First-principles data

DFT (LDA) predicts that NaCaP (space group P-62m) (remark: without LO-TO splitting) has a maximum zone-center phonon frequency (no LO-TO splitting) of 301 cm-1.
DFT-PBEsol gives orthorhombic Na2ZnCl4 (space group Cmmm) (remark: without LO-TO splitting) a maximum zone-center phonon frequency (no LO-TO splitting) of 232 cm-1.
GAM gives orthorhombic BaAu2SnTe4 (space group I222) (remark: doubtful: it relaxed to a cell whose proportions differ from the given one's by over 8%; without LO-TO splitting) a maximum zone-center phonon frequency (no LO-TO splitting) of 168 cm-1.
rVV10 predicts that trigonal TiMo3Se2Te6 (space group P3m1) (remark: without LO-TO splitting) has a maximum zone-center phonon frequency (no LO-TO splitting) of 298 cm-1.
SevenNet-l3i5 (machine-learned potential) predicts that trigonal CsLiGeF6 (space group P312) (remark: without LO-TO splitting) has a maximum zone-center phonon frequency (no LO-TO splitting) of 565 cm-1.
DFT-HSE06 predicts that tetragonal W2Pt (space group I4/mcm) (at the lattice parameters of W2Co) (remark: without LO-TO splitting) has a maximum zone-center phonon frequency (no LO-TO splitting) of 385 cm-1.
Measurements on AlSb (F-43m) find a highest zone-centre phonon of 319 cm⁻¹ (infrared reststrahlen reflectivity). DFT-HSE06 gives AlSb (space group P63/mmc) (remark: without LO-TO splitting) a maximum zone-center phonon frequency (no LO-TO splitting) of 307 cm-1.
DFT-HSE06 gives AgAlTe2 (space group I-42d) (remark: without LO-TO splitting) a maximum zone-center phonon frequency (no LO-TO splitting) of 317 cm-1.
DFT-r2SCAN gives cubic TiNiCuAl (space group F-43m) (remark: without LO-TO splitting) a maximum zone-center phonon frequency (no LO-TO splitting) of 317 cm-1.
Experimentally, HgZnC4N4S4 (I-4) has a highest zone-centre phonon of 2158 cm⁻¹ (powder, FTIR absorption). DFT-PBEsol predicts that tetragonal HgZnC4N4S4 (space group I-4) (remark: without LO-TO splitting) has a maximum zone-center phonon frequency (no LO-TO splitting) of 2178 cm-1.
DFT-PBEsol predicts that tetragonal LaNiN (space group P4_2/mmc) (remark: without LO-TO splitting) has a maximum zone-center phonon frequency (no LO-TO splitting) of 697 cm-1.
PET-OMAD-S (machine-learned potential) gives tetragonal MgCdZn2S4 (space group P-42m) (remark: without LO-TO splitting) a maximum zone-center phonon frequency (no LO-TO splitting) of 356 cm-1.
DFT-PBEsol predicts that Ti2ZnGe3 (space group Amm2) (-2% biaxial strain in the (100) plane) (remark: without LO-TO splitting) has a maximum zone-center phonon frequency (no LO-TO splitting) of 319 cm-1.
DFT-r2SCAN predicts that orthorhombic AlCoCuNi (space group Pmmm) (remark: without LO-TO splitting) has a maximum zone-center phonon frequency (no LO-TO splitting) of 357 cm-1.
PET-OMat-S (machine-learned potential) gives tetragonal SrSnSSe (space group P4/mmm) (at the lattice parameters of SrPbSSe) (remark: without LO-TO splitting) a maximum zone-center phonon frequency (no LO-TO splitting) of 183 cm-1.
DFT-PBEsol gives TaNbAsBi (space group Pc) (remark: without LO-TO splitting) a maximum zone-center phonon frequency (no LO-TO splitting) of 263 cm-1.